PET-MAD-S 1.6+D3(BJ) (machine-learned potential) predicts that NaSnAs (#186) has an average volume per atom of 26 Å^3/atom.

HSE06 gives LuOs2Al2B (P4/mmm) a theoretical electronic band gap of 0.0 eV.

PBEsol predicts that MgSc2ZrO6 (R3) has an εs of 19.

CHGNet 0.3.0 (machine-learned potential) predicts that Cd3SeTe2 (P-3m1) has a lowest zone-center optical phonon frequency (negative if imaginary) of -62.04 cm-1.

LDA predicts that CaF2 (#62) (remark: doubtful: it includes the strain energy of another functional's geometry) has a ΔHf of -4.2 eV per atom. When CaF2 (fluorite, Fm-3m) is measured, the formation enthalpy is -1228 kJ/mol, or -4.2425 eV/atom (298.15 K).

WC gives PbZn4SSe4 (#119) a ΔHf of -0.5 eV per atom.

N12 gives La2Co2SnSi (#99) a N(E) within ~0.2 eV of EF of 0.649 states/eV per atom, a spin polarisation in the vicinity of the Fermi level of 23.60 % and a max. atomic spin moment ms of 0.490 μ_B.

SOGGA11 predicts that MgTiPtPd (F-43m) has a N(E) within ~0.2 eV of EF of 0.787 states/eV per atom, an average electron speed at the Fermi level of 3.733 10⁵ m/s, an isotropic shear modulus μ (Hill approximation) of 34.11 GPa, an E_Hill of 94.64 GPa, an elastic constant C11 of 154.1 GPa and an elastic constant C12 of 132.8 GPa.

TPSS gives SnZr3CGe3 (#156) a N(E) within ~0.2 eV of EF of 0.515 states/eV per atom.

r2SCAN+rVV10 gives PbBrI (P21/m) a theoretical electronic band gap of 2.8 eV.

r2SCAN predicts that Sc3CuO6 (#2) (+1.5% (010) biaxial strain) has a lowest zone-center optical phonon frequency (negative if imaginary) of 157.1 cm-1.

optB86b-vdW predicts that zinc-blende GaSb (F-43m) (-1% biaxial strain in the (001) plane) (remark: without LO-TO splitting) has an ω_max(Γ) of 218 cm-1. Measurements on unstrained GaSb (zinc blende, F-43m) find a highest zone-centre phonon of 225.6 cm⁻¹ (Raman scattering).

HISS+SOC gives LaY2In (#25) a N(E) within ~0.2 eV of EF of 0.961 states/eV per atom and an average electron speed at the Fermi level of 2.809 10⁵ m/s.

AM05 predicts that TiW2Al2 (#127) has a N(E) within ~0.2 eV of EF of 0.368 states/eV per atom.

PBEsol predicts that CsRbNaAlH6 (F-43m) has an average volume per atom of 15 Å^3/atom.

PET-OMat-S+D3(BJ) (machine-learned potential) predicts that Ga4AlAs2N3 (#1) has a bulk modulus B0 of 115 GPa.

r2SCAN gives Pd2NiIn4 (#166) (constrained to the Pd2NiSn4 lattice) a ⟨dNN⟩ of 2.638 angstrom and a first-shell ⟨d⟩ at the In site of 2.814 angstrom.

HSE06 gives BaCa3Te4 (#123) a ΔHf of -1.8 eV per atom.

HSE06@PBE gives ZnSiN2 (R-3m) (+2.4% uniaxial strain along [0001]) a theoretical electronic band gap of 3.6 eV.

r2SCAN predicts that SrGaB2O6 (#148) has a theoretical electronic band gap of 0.0 eV.

PBEsol predicts that ScRhCuSi2 (#119) has an elastic constant C33 of 250.6 GPa, an elastic constant C44 of 65.84 GPa, a free-carrier plasma energy averaged over all directions of 4.696 eV, a ħω_p,ab of 3.986 eV, an ωp ∥ c of 5.864 eV and an orientationally averaged ρλ figure of merit of 10.59 10⁻¹⁶ Ω m².

PBEsol predicts that Cu2AlBS4 (#82) has an average volume per atom of 16 Å^3/atom.

HSE06 predicts that CsAuHgTe2 (#67) has a ΔHf of -0.6 eV per atom.

MACE-MPA-0+D3(BJ) (machine-learned potential) gives MgOBr (#12) an average volume per atom of 17 Å^3/atom.